Calculations on Co3In2O8 (C2/m) with PBEsol yield an area-weighted mean surface energy from the Wulff construction of 1.268 J m-2, a Wulff shape flatness of 1.03, a degree of elongation of the equilibrium particle shape of 1.01 and a 5 nm particle formation energy of -1.186 eV per atom. With r2SCAN, for its lowest face, we obtain for Pt3Ge (I4/mcm) a surface energy γ of 1.33 J m-2 and a workfunction ϕ of 5.32 eV. With r2SCAN, we obtain for the (116) surface of Mg3Rh4As (I4/mmm) a γ_surf of 1.72 J m-2. Calculations on Fe3CoAl4 (P4/mmm) with r2SCAN yield an rms group velocity of electrons at the Fermi energy of 3.96 10⁵ m/s, an ω_p,a of 2.79 eV, a b-axis plasma energy ħω_p of 2.79 eV and a plasma frequency for light polarized along c of 2.65 eV. Calculations on a (001)-oriented Sb2N5F11 surface (C2/c) with r2SCAN+rVV10 yield a γ_surf of 0.16 J m-2. Calculations on rhombohedral LaGaO3 (R-3c) with G0W0@r2SCAN yield a calculated QP gap at the G0W0 level of 6.04 eV. In experiments on LaGaO3 (Pnma), the band gap is 4.4 eV. With HSE06, we obtain for Y2GeP (Cmcm) an atomic volume of 22.8 Å^3/atom. With r2SCAN, we obtain for Y5Ti3N8 (R-3m) a modulus of rigidity of 147 GPa and a tensile modulus of 355 GPa. With r2SCAN, we obtain for ErNi6Ge4 (P-6m2) a ΔH_f of -0.47 eV per atom. Calculations on Bi2Au4O5 (Pnna) with B3LYP yield a ΔH_f of -0.52 eV per atom. With r2SCAN+rVV10, we obtain for AgCd2GaTe4 (I-42m) a net spin moment of 0.00 Bohr magnetons per atom. With r2SCAN, we obtain for a (110)-oriented Na15Pb4 surface (I-43d) (remark: on the second side of (110), N next to Na, H to Pb) an E_ads(dissociated NH3, adjacent fragments, r2SCAN) of -0.41 eV. With r2SCAN, we obtain for CaTi2SnO6 (I4mm) a theoretical density of 4.56 g/cm³ and a cohesive energy E_c of 6.10 eV per atom. With r2SCAN+rVV10, we obtain for HfSnO4 (P2/c) a bulk elastic modulus of 199 GPa. Calculations on a (10-1)-oriented HfZr5N3 surface (C2/m) with r2SCAN yield a work function Φ of 3.30 eV. Calculations on Li2HfO3 (C2/m) with HSE06 yield a calculated band gap E_g of 5.72 eV.